Computed values

Within r2SCAN+D3(BJ)-ATM, a neutral selenium vacancy (site 4 of 4) in hexagonal ordered Ga0.75Al0.25Se [P63mc, no. 186] (48-atom supercell, referenced to the pure elements) is found to have a formation energy of 3.26 eV. A neutral Co vacancy (next to 11 Co and 1 Rh) in RhCo8 [I4/mmm] (27-atom cell, Rh-rich) was studied in DFT-PBEsol, where its formation energy equals 2.04 eV. orthorhombic zinc gallium tin antimonide ZnGaSnSb3(100) [Imm2, no. 44] (8.8 Å thin film) was studied in BEEF-vdW, where its density of states within about 0.2 eV of the Fermi level equals 0.263 states/eV per atom. A neutral aluminum vacancy (site 1 of 2) in triclinic Al2HgSeTe3 [P1, no. 1] (35-atom supercell, referenced to the pure elements) was studied in DFT-HSE06, where its formation energy equals 3.06 eV. Within SevenNet-0 (machine-learned potential), a neutral germanium vacancy (site 2 of 2) in tetragonal YGe2TaO8 [I-4m2, no. 119] (36-atom supercell, referenced to the pure elements) (remark: doubtful) is found to have a formation energy of 9.80 eV. trigonal CoSb2O6(11-20) [P-31m, no. 162] (10.4 Å thin film) was studied in DFT-r2SCAN (remark: not the ground state), where its electron affinity equals 6.01 eV. Within DFT-PBEsol, neutral antisite nickel on the palladium sublattice (next to 2 Co, 4 Fe, 4 Ni and 2 Pd) in monoclinic Fe3CoPd2Ni6 intermetallic [Pm, no. 6] (24-atom supercell, referenced to the pure elements) is found to have a formation energy of -0.12 eV. Neutral antisite zinc on the tin sublattice in tetragonal RuZnSn4 intermetallic [I4/mcm, no. 140] (24-atom supercell) was studied in r2SCAN+D3(BJ) (remark: doubtful), where its density of states within about 0.4 eV of the Fermi level equals 0.203 states/eV per atom. Iron substituting for vanadium in rhombohedral zirconium titanium vanadium nitride Zr2TiVN4 [R3m, no. 160] (1 of 4 replaced) was studied in DFT-r2SCAN (remark: doubtful: the cells may be in different spin or electronic states, so their differences needn't come from the stated change), where its density of states within about 0.4 eV of the Fermi level equals 0.394 states/eV per atom. Within r2SCAN+rVV10, orthorhombic ordered Ga0.75Al0.25As [Fmm2, no. 42] is found to have a hole mass (harmonic mean over directions) of 0.164 m_e. Indium substituting for germanium (site 4 of 8) in monoclinic SnGe8C [Cm, no. 8] (1 of 24 replaced) was studied in optPBE-vdW, where its density of states within about 0.4 eV of the Fermi level equals 0.156 states/eV per atom. Within r2SCAN+SOC, tetragonal uranium silicide U3Si(101) [I4/mcm, no. 140] (9.7 Å thin film) (remark: doubtful: it includes the strain energy of another functional's geometry) is found to have a surface energy of 1.80 J/m². A sheet of TaW2S3Se3 [Cm] (1 layer) was studied in DFT-r2SCAN (remark: doubtful), where its work function equals 5.33 eV. A neutral O interstitial in LiSr2AgO4 [P4/mmm] (32-atom cell, from the pure elements) was studied in MS-PBEl (remark: doubtful: it includes the strain energy of another functional's geometry), where its formation energy equals 0.98 eV. Within DFT-r2SCAN, tetragonal YZnSn2 intermetallic [P4/nmm, no. 129] is found to have a density of states within about 0.2 eV of the Fermi level of 0.377 states/eV per atom. Within TASK, WTe2 [P-6m2] (remark: doubtful) is found to have a hole mass (harmonic mean over directions) of 0.575 m_e. Within optB88-vdW, monoclinic ZrTeSe [Cm, no. 8] is found to have a theoretical band gap of 0.00 eV. Within PET-OMat-S (machine-learned potential), cobalt substituting for rhodium in L10 RhV (1 of 16 replaced) is found to have a substitution energy of 0.55 eV. Within r2SCAN+rVV10, tetragonal SnCdNaKS4(100) [I-4, no. 82] (10.5 Å thin film) is found to have an ionization energy of 6.38 eV. Within DFT-HSE06, neutral antisite sulfur on the selenium sublattice (site 3 of 3) in monoclinic Zn5HgS3Se3 [Pm, no. 6] (24-atom supercell, referenced to the pure elements) (remark: doubtful: it includes the strain energy of another functional's geometry) is found to have a formation energy of -0.18 eV. The (11-20) surface of AlBNP [P3m1] (7.9 Å film) was studied in WC, where its theoretical smallest direct gap equals 1.772 eV. orthorhombic tin zirconium sulfide SnZrS3 [Pnma, no. 62] was studied in HISS, where its theoretical band gap equals 1.99 eV. Measurements on SnZrS3 (Pnma) find a band gap of 1.21 eV (powder, optical measurement). monoclinic FeY8Sb3Te2Se2 [C2/m, no. 12] was studied in DFT-r2SCAN, where its density of states within about 0.4 eV of the Fermi level equals 0.499 states/eV per atom and its energy of mixing from Y8FeSb3Te4 and Y8FeSb3Se4 in the R-3m structure equals -9.739 meV/atom. open-framework Si (Si24) [Cmcm, no. 63] was studied in DFT-r2SCAN, where its shear modulus (Hill average) equals 52.27 GPa, its Young's modulus (Hill average) equals 130.0 GPa, its Poisson's ratio (Hill average) equals 0.243, its Vickers hardness (empirical estimate) equals 7.893 GPa, its longitudinal speed of sound in a polycrystal equals 8.467 km/s and its transverse speed of sound in a polycrystal equals 4.932 km/s. In the lab, Si (Fd-3m) shows a shear modulus of 66.6 GPa (isotropic aggregate from single-crystal elastic constants), a microindentation hardness of 11.27 GPa and a longitudinal speed of sound of 8430 m/s. In the lab, Si (cubic, Fd-3m) shows a transverse speed of sound of 5.344 km/s (0 K). In the lab, Si (diamond, Fd-3m) shows a Poisson's ratio of 0.22 (single crystal). In the lab, Si (phase not stated) shows a Young's modulus of 160 GPa (polycrystal, microscale structure). Within SevenNet-0 (machine-learned potential), hexagonal V3Ag2S6Se(10-10) [P-62m, no. 189] (4.7 Å thin film) is found to have a surface energy of 0.69 J/m². orthorhombic calcium copper aluminum germanide Ca2Cu4AlGe3 [C222, no. 21] was studied in AM05, where its density of states within about 0.4 eV of the Fermi level equals 0.385 states/eV per atom. Co substituting for Cr in CrGaAl2 [I4/mmm] (1 in 8) was studied in DFT-r2SCAN, where its density of states within about 0.4 eV of the Fermi level equals 0.269 states/eV per atom, its spin polarisation near the Fermi level equals 5.09 %, its net spin moment of the cell equals 1.159 μB and its largest spin moment on one atom equals 2.946 μB. Within DFT-HSE06, a neutral rhodium vacancy in rhombohedral Nb7Rh intermetallic [R-3m, no. 166] (32-atom supercell) is found to have a density of states within about 0.4 eV of the Fermi level of 0.776 states/eV per atom. Within PBEsol+DMFT, tetragonal barium ruthenium phosphide BaRuP(100) [P4/nmm, no. 129] (4.0 Å thin film) is found to have a largest lasting moment of a d shell in the paramagnet of 0.159 μB, a largest instantaneous moment of a d shell of 1.426 μB and a mass enhancement of the quasiparticles of 1.105. A neutral nickel vacancy (11-fold site) in hexagonal hafnium nickel silicide HfNi6Si4 [P-6m2, no. 187] (33-atom supercell, referenced to the pure elements) was studied in DFT-PBEsol, where its formation energy equals 1.83 eV. Within DFT-r2SCAN, orthorhombic strontium gadolinium oxide Sr2GdO4 [Pbam, no. 55] is found to have a magnetic moment of 0.86 μB per atom. La4Ir4Zn3Pd [P2/m] was studied in DFT-r2SCAN, where its transverse speed of sound in a polycrystal equals 1.728 km/s and its elastic Debye temperature equals 216.7 K.